Calculated properties

1. Ru5W(10-10) slab (P-62m, hexagonal), 12.2 Å thick: DFT-PBEsol work function φ 4.56 eV
2. Al5AsN2PSb (Cm, monoclinic): SevenNet-l3i5 (machine-learned potential) elastic Debye temperature θD 354.5 K
3. C4Hf8N (R-3m, rhombohedral), O on the C site (site 1 of 2), 1 in every 8 substituted: DFT-r2SCAN lattice parameter a 6.506 Å, lattice parameter c 15.80 Å, mean distance between the dopant and its 6 nearest neighbours 2.326 Å, per-atom volume change ΔV/V0 -0.932 %
4. TaNi6Zn (P4/mmm), Nb substituting for Ta, 1 in 4: DFT-r2SCAN lattice parameter a 3.610 Å, lattice parameter c 7.037 Å, mean distance between the dopant and its 12 nearest neighbours 2.549 Å, per-atom volume change ΔV/V0 0.043 %
5. Cd5SeTe5Zn (Cm, monoclinic), neutral native Se interstitial, 36-atom supercell, elemental reference states: DFT-PBEsol defect formation energy 0.48 eV
6. As5Bi2SbTe6 (Pm, monoclinic): DFT-HSE06 formation enthalpy -0.01 eV/atom
7. CHf3N2Nb(100) slab (I4mm, tetragonal), 11.2 Å thick: BEEF-vdW (remark: doubtful: it includes the strain energy of another functional's geometry) specific surface energy 1.66 J/m^2
8. Co3SiTa2(10-10) slab (P63/mmc, hexagonal), 8.3 Å thick: HISS work function φ 4.38 eV
9. Na2ScCrSe4 (P2/m), Cl substituting for Se (next to 1 Cr, 3 Na and 2 Sc), 1 in 16: GW (G0W0@r²SCAN) (remark: doubtful) calculated maximum gap around the Fermi energy 0.953 eV, calculated electronic gap between occupied and empty levels 0.953 eV
10. Sc8As3SeS4 (R-3m): DFT (LDA) density of states N(E) averaged over approximately EF ± 0.4 eV 0.434 states/eV per atom
11. CoCu (P4/nmm), (100) surface, 7.1 Å film: DFT-PBEsol net spin moment 0.83 μ_B/atom
12. Pd3Ta (Pmmn, orthorhombic): DFT-r2SCAN lattice parameter a 4.564 Å, b 5.491 Å, lattice parameter c 4.858 Å, theoretical density 13.65 g/cc, mean nearest-neighbour (NN) spacing 2.745 Å, shortest interatomic distance 2.744 Å
13. AlCo2Si2 (P-3m1, trigonal), Ir on the Co site, 1 in every 18 substituted: DFT-r2SCAN lattice parameter a 3.909 Å, lattice parameter c 4.608 Å, mean distance between the dopant and its 11 nearest neighbours 2.534 Å, per-atom volume change ΔV/V0 1.354 %
14. Ir2Ti3Zn3 (P-62m, hexagonal), neutral native Zn interstitial, 24-atom supercell, elemental reference states: mBEEF (remark: doubtful: it includes the strain energy of another functional's geometry) defect formation energy -0.37 eV
15. C4Ti2VW (R-3m, rhombohedral): r²SCAN+SOC density of states N(E) averaged over approximately EF ± 0.4 eV 0.359 states/eV per atom
16. Al3CuTi4(11-20) slab (R3m, rhombohedral), 5.7 Å thick: DFT-HSE06 (remark: doubtful: the cells may differ in a second way, such as a distortion that only some of them made, so their differences needn't come from the stated change) work function φ 3.61 eV
17. AgCl5Na4(11-20) slab (R-3m, rhombohedral), 7.9 Å thick: BLYP E_vac − E_VBM 5.13 eV
18. wurtzite zinc telluride, Pd on the Zn site, 1 in every 18 substituted: DFT-r2SCAN calculated maximum gap around the Fermi energy 1.408 eV, calculated electronic gap between occupied and empty levels 0.000 eV; vs measured: ZnTe (P63mc): band gap = 2.3 eV (nanostructure, micro-photoluminescence of single nanowires at room temperature)
19. AlIr3NbSi (I4/mmm, tetragonal): DFT-PBEsol calculated bandgap 0.00 eV
20. PdRh3(110) slab (P4/mmm, tetragonal), 3.8 Å thick: HISS calculated bandgap 0.00 eV
21. CuIrSrZn(11-20) slab (R3m, rhombohedral), 10.7 Å thick: DFT (LDA) work function φ 3.77 eV
22. Sb3Sc2Y (I4/mmm, tetragonal): DFT-PBEsol (remark: without LO-TO splitting) maximum zone-center phonon frequency (no LO-TO splitting) 214 cm⁻¹
23. SiTiZr (I4/mmm, tetragonal): DFT-r2SCAN density of states N(E) averaged over approximately EF ± 0.2 eV 0.904 states/eV per atom
24. magnesium metasilicate ilmenite, Ge on the Mg site, 1 in every 8 substituted: DFT-r2SCAN ΔE_sub 6.23 eV